We ran PBE on an ultrathin sheet of TaWS4 (tantalum tungsten sulfide) (biaxial in-plane strain ε = +4.5%) and found that its electronic density of states near the Fermi level (within about 0.2 eV) is 0.355 states/eV per atom, its strain energy is 62.67 meV/atom and its mean in-plane 2D stress (positive = tensile) is 6.607 N/m.
When MnFeO3 (manganese iron oxide) (R3c) (pressure: 6 GPa) is calculated with r2SCAN, the largest single-site spin moment (m_max) is 2.879 μ_B.
When TiAg2 intermetallic (I4/mmm) (pressure: 9 GPa) is calculated with r2SCAN+SOC, the electronic density of states near the Fermi level (within about 0.2 eV) is 0.955 states/eV per atom and the average vF is 4.074 10⁵ m/s.
When Sr3Zr2SnO9 (strontium zirconium tin oxide) (P4/mmm) is calculated with MACE-MPA-0 (machine-learned potential), the G_Hill is 85.71 GPa, the aggregate Young's modulus Y (VRH) is 215.5 GPa, the c11 is 295.7 GPa, the c12 is 72.88 GPa, the c13 is 74.12 GPa and the c33 is 298.8 GPa.
We ran HSE06@PBE on a sheet of MgI2 (+0.8% uniaxial strain in its plane, at right angles to a shortest lattice vector) and found that its calculated lowest direct bandgap is 5.071 eV.
When CdPb2SeTe2 (I4mm) (+2% (001) biaxial strain) is calculated with r2SCAN, the strain energy is 7.324 meV/atom and the mean in-plane stress σ∥ (positive = tensile) is 1.889 GPa.
In experiments on unstrained MnTe (NiAs type, P63/mmc), a = 4.132, c = 6.712 Å. In experiments on unstrained MnTe (hexagonal, P63/mmc), the density is 6 g/cm³ (298 K). When MnTe (P63/mmc) (+1.5% biaxial strain in the (11-20) plane) is calculated with PBEsol, the a-axis lattice constant is 4.007 Å, the cell length c is 6.282 Å, the mass density is 7.027 g cm⁻³, the mean NN distance is 2.777 Å, the shortest bond length from Mn to its first coordination sphere is 2.777 Å and the d_max from Mn to its first coordination shell is 3.141 Å.
As measured, Fe0.5Pd0.5 (alloy, Fm-3m) at ambient pressure has a saturation moment per atom of 1.586 μB. We ran AM05 on L10 FePd (P4/mmm) (at 10 GPa) and found that its total magnetic moment per atom is 1.59 μB per atom.
When ordered Ge0.125Si0.875C (Pm) (constrained to the SnSi7C8 lattice) is calculated with TPSS, the CBM effective mass is 0.35 m_0.
When FeCoNi2 (Pmmm) is calculated with SevenNet-0 (machine-learned potential) (remark: not the ground state), the V/N is 11.0 Å3/atom.
We ran AM05 on Ga3As2Sb (I-4m2) and found that its formation energy from the elements is -0.23 eV per atom.
We ran r2SCAN on PbTi2HfO6 (lead titanium hafnium oxide) (P4/mmm) (remark: doubtful) and found that its electronic density of states near the Fermi level (within about 0.2 eV) is 0.288 states/eV per atom.
When MnFe2 intermetallic (C2/m) is calculated with PBEsol (remark: doubtful), the formation energy from the elements is 0.00 eV per atom.
We ran WC on Sc3InAlN5 (scandium indium aluminum nitride) (C2/c) (remark: doubtful: it includes the strain energy of another functional's geometry) and found that its relative energy E_rel (reference: Imm2 ordering) is -15.09 meV/atom.
We ran PBEsol on C40 tantalum digermanide (+1% axial strain along [0001] at fixed cross-section) and found that its electronic density of states near the Fermi level (within about 0.2 eV) is 0.379 states/eV per atom, its strain energy is 2.035 meV/atom and its σ_uniaxial (tensile > 0) is 4.176 GPa.
When In3V3N8 (indium vanadium nitride) (Pm) is calculated with PBE, the a-axis lattice constant is 8.142 Å, the b-axis lattice constant is 3.339 Å, the cell length c is 8.495 Å, the mass density is 4.828 g cm⁻³, the mean NN distance is 1.881 Å and the β angle of the conventional unit cell is 114.8 °.
When K2BiNbO6 (potassium bismuth niobium oxide) (Pmm2) is calculated with r2SCAN, the mass density is 5.722 g cm⁻³, the mean NN distance is 2.150 Å, the a-axis lattice constant is 4.083 Å, the b-axis lattice constant is 8.143 Å, the cell length c is 4.156 Å and the mean distance between the bismuth site and the 6 closest atoms is 2.079 Å.
When K3Ta2NbO9 (potassium tantalum niobium oxide) (P4/mmm) ((110)-plane biaxial strain: +2%, cell clamped out of plane) is calculated with HSE06@PBE, the calculated band gap is 3.39 eV.
When Ba2ZrPbO6 (barium zirconium lead oxide) (Fm-3m) is calculated with HSE06, the calculated band gap is 3.34 eV.
When double perovskite ScNaCs2Br6 is calculated with PET-OMAD-S (machine-learned potential), the V/N is 33.1 Å3/atom.
When Cd8S3Se3Te2 (P4mm) is calculated with LDA, the electronic density of states near the Fermi level (within about 0.4 eV) is 0.197 states/eV per atom.
We ran rVV10 on GeBi2Se2Te2 (R-3m) and found that its formation energy from the elements is -0.07 eV per atom.
When Ag3Li3PAs (P3m1) (+1% strain applied along the [0001] axis) is calculated with rSCAN, the electronic density of states near the Fermi level (within about 0.2 eV) is 0.027 states/eV per atom.
When HfPd2 (I4/mmm) (+0.8% biaxial strain in the (001) plane) is calculated with PET-OMAD-S (machine-learned potential), the lowest zone-center optical phonon frequency (negative if imaginary) is 127.1 cm-1.
When RuRhCo2 intermetallic (P3m1) ((0001)-plane biaxial strain: +1.5%, cell clamped out of plane) is calculated with PW91, the electronic density of states near the Fermi level (within about 0.2 eV) is 1.089 states/eV per atom, the average vF is 3.541 10⁵ m/s, the spin polarisation of the electronic states near the Fermi level is -10.89 % and the largest single-site spin moment (m_max) is 1.722 μ_B.
We ran PET-OMat-S (machine-learned potential) on ZrSi7C8 (P3m1) and found that its formation energy from the elements is -0.15 eV per atom.
As measured, InAs (P63mc) has a highest zone-centre phonon of 217.2 cm⁻¹ (nanostructure, 78 K, Raman scattering). We ran PBEsol on wurtzite indium(III) arsenide (remark: without LO-TO splitting) and found that its top zone-centre optical mode is 210 cm-1.
We ran PBEsol on CdCr2Se4 (cadmium chromium selenide) (Fd-3m) (constrained to the CuCr2Se4 lattice) and found that its largest single-site spin moment (m_max) is 2.953 μ_B.
We ran MACE-MPA-0 (machine-learned potential) on Ge3N4 (germanium(IV) nitride) (I-43d) (+2.4% axial strain along [110] at fixed cross-section) and found that its strain energy is 6.828 meV/atom and its σ_uniaxial (tensile > 0) is 7.680 GPa.
We ran PBEsol on Ti2Hf2CN3 (Cm) (+1.6% (001) biaxial strain) and found that its electronic density of states near the Fermi level (within about 0.2 eV) is 0.361 states/eV per atom.
When WGe2SiO8 (Immm) (-2.4% (001) biaxial strain) is calculated with PBE, the electronic density of states near the Fermi level (within about 0.4 eV) is 0.234 states/eV per atom, the strain energy is 21.23 meV/atom and the mean in-plane stress σ∥ (positive = tensile) is -14.56 GPa.
We ran PET-OMat-S (machine-learned potential) on Mg5ZnO6 (magnesium zinc oxide) (P2/m) (+0.75% [001]/[100] shear strain) and found that its strain energy is 0.163 meV/atom and its shear stress τ is 0.706 GPa.